{"compound": "Pt₃Co₃Ni₄", "space_group": "#156", "system": "on the lattice of Fe3Co3Ni4", "method": "HSE06", "calculated energy band gap [eV]": 0.00}
{"compound": "Sr₂PbTiO₆", "space_group": "#99", "method": "MACE-MPA-0 (machine-learned potential)", "remark": "doubtful: it relaxed to a cell whose proportions differ from the given one's by over 8%", "elastic tensor component C44 [GPa]": 26.53, "Hill-averaged Poisson ratio": 0.306, "speed of sound (longitudinal, polycrystalline) [km/s]": 4.602, "transverse elastic wave velocity in the polycrystal [km/s]": 2.433, "θD from elastic constants [K]": 326.1}
{"compound": "Pd₂CuSn", "space_group": "#123", "method": "vdW-DF-C09", "D(E) averaged from about 0.2 eV below to about 0.2 eV above EF [states/eV per atom]": 0.419, "average vF [10⁵ m/s]": 6.450}
{"compound": "Zr3HfO8", "space_group": "Pmm2", "method": "r²SCAN", "formation energy per atom [eV atom⁻¹]": -3.80}
{"compound": "MgHf3C", "space_group": "Pm-3m", "method": "r²SCAN", "D(E) averaged from about 0.2 eV below to about 0.2 eV above EF [states/eV per atom]": 0.405}
{"compound": "Fe₃S₄", "space_group": "#166", "method": "rVV10+SOC", "remark": "doubtful", "total magnetic moment per atom [μ_B/atom]": 0.60, "experiment": "Fe3S4 (Fd-3m): net moment 0.534 μB/atom (at 5 K, from the saturation magnetisation, on a powder of microcrystals)"}
{"compound": "Zr₂MoGe₂", "space_group": "#127", "method": "PET-OMAD-S (machine-learned potential)", "cell volume per atom [Å³ per atom]": 17.4}
{"compound": "FeOF", "space_group": "#92", "method": "PBEsol", "remark": "not the ground state; doubtful", "elastic tensor component C44 [GPa]": 58.29, "Hill-averaged Poisson ratio": 0.240, "speed of sound (longitudinal, polycrystalline) [km/s]": 5.819, "transverse elastic wave velocity in the polycrystal [km/s]": 3.403, "θD from elastic constants [K]": 519.6}
{"compound": "Li₂NiBr₅", "space_group": "#8", "system": "+0.8% biaxial strain in the (010) plane", "method": "PBEsol", "remark": "doubtful: the gap is so narrow that the bands may be crossed or inverted", "calculated energy band gap [eV]": 0.14}
{"compound": "PtTe", "space_group": "#166", "system": "+0.75% shear strain between [11-20] and [1-100]", "method": "TASK", "D(E) averaged from about 0.2 eV below to about 0.2 eV above EF [states/eV per atom]": 0.413, "average vF [10⁵ m/s]": 8.866}
{"compound": "Ti2CuAl", "space_group": "Pmmm", "system": "+1.5% biaxial strain in the (001) plane", "method": "PET-OMat-S (machine-learned potential)", "cell volume per atom [Å³ per atom]": 15.5}
{"compound": "L10 NiPt", "system": "+1.5% shear strain between [001] and [100]", "method": "r²SCAN", "total magnetic moment per atom [μ_B/atom]": 0.64, "experiment": "unstrained NiPt (disordered, Fm-3m): saturation moment per atom 0.25 μB (disordered, vibrating sample magnetometer)"}
{"compound": "AsS2", "space_group": "P-3m1", "method": "HSE06", "remark": "doubtful", "average vF [10⁵ m/s]": 6.318}
{"compound": "Sc₂TaNbO₈", "space_group": "#30", "method": "PBEsol", "remark": "doubtful", "direction-averaged hole mass mh (harmonic mean) [m_0]": 1.932}
{"compound": "Ti3TaC3", "space_group": "Cmcm", "method": "GFN1-xTB (tight binding)", "cell volume per atom [Å³ per atom]": 10.4}
{"compound": "C₄O₆", "space_group": "#14", "method": "HSE06+D3(BJ)", "calculated direct gap Eg,dir [eV]": 4.939}
{"compound": "Mo₃Fe₂", "space_group": "#123", "method": "r²SCAN", "cell volume per atom [Å³ per atom]": 14.2}
{"compound": "LaAgOSe", "space_group": "#129", "method": "r²SCAN", "electron band mass [m_0]": 0.29}
{"compound": "Sn₂Cd₃STe₄", "space_group": "#12", "method": "SevenNet-l3i5 (machine-learned potential)", "Voigt–Reuss–Hill shear modulus [GPa]": 16.80, "E_VRH [GPa]": 40.74, "Hill-averaged Poisson ratio": 0.213, "speed of sound (longitudinal, polycrystalline) [km/s]": 2.688, "transverse elastic wave velocity in the polycrystal [km/s]": 1.624, "θD from elastic constants [K]": 173.7}
{"compound": "Cu6CoNi", "space_group": "P-6m2", "method": "r²SCAN", "cell volume per atom [Å³ per atom]": 11.3}
{"compound": "UAsTe", "space_group": "P4/nmm", "method": "WC", "total magnetic moment per atom [μ_B/atom]": 0.74, "experiment": "UAsTe (I4/mmm): saturation moment per atom 0.43 μB (magnetization)"}
{"compound": "Ge3Sc2Se2Te4", "space_group": "R3m", "method": "rev-vdW-DF2", "formation energy per atom [eV atom⁻¹]": -0.62}
{"compound": "C8H6N2S6", "space_group": "P21/c", "method": "PET-OMat-S+D3(BJ) (machine-learned potential)", "lowest zone-center optical phonon frequency (negative if imaginary) [cm⁻¹]": 42.79}
{"compound": "MgMn₄S₃Se₂", "space_group": "#160", "method": "PBEsol", "remark": "not the ground state", "D(E) averaged from about 0.2 eV below to about 0.2 eV above EF [states/eV per atom]": 0.376, "near-EF spin polarization [%]": -55.45, "Voigt–Reuss–Hill shear modulus [GPa]": 14.08, "E_VRH [GPa]": 38.37, "elastic tensor component C11 [GPa]": 70.00, "elastic tensor component C12 [GPa]": 37.09}
{"compound": "ordered Cd₀.₇₅Zn₀.₂₅S", "space_group": "#166", "method": "SCAN", "cell volume per atom [Å³ per atom]": 19.2}
{"compound": "Al₇N₃As₃Sb", "space_group": "#44", "method": "SG4", "calculated energy band gap [eV]": 0.00}
{"compound": "MnBAsO", "space_group": "#26", "system": "at 6 GPa", "method": "HSE12", "total magnetic moment per atom [μ_B/atom]": 0.01}
{"compound": "C₆Al₂Cl₁₀N₂S₄", "space_group": "#2", "system": "at 0.5 GPa", "method": "r2SCAN+D3(BJ)", "remark": "doubtful", "direction-averaged hole mass mh (harmonic mean) [m_0]": 2.957}
{"compound": "C₄H₁₀Se", "space_group": "#1", "method": "rVV10", "cell volume per atom [Å³ per atom]": 9.3}
{"compound": "C₂₀H₁₄N₂O₈", "space_group": "#2", "system": "at 8 GPa", "method": "r2SCAN+D3(BJ)", "remark": "doubtful: two programs disagree under rVV10", "shortest O nearest-neighbour distance [Å]": 1.047}
{"compound": "CaBiAsO6", "space_group": "P312", "method": "SevenNet-0 (machine-learned potential)", "formation energy per atom [eV atom⁻¹]": -1.55}
{"compound": "Mg₄La₂AuAg", "space_group": "#38", "method": "r²SCAN", "cell volume per atom [Å³ per atom]": 24.9}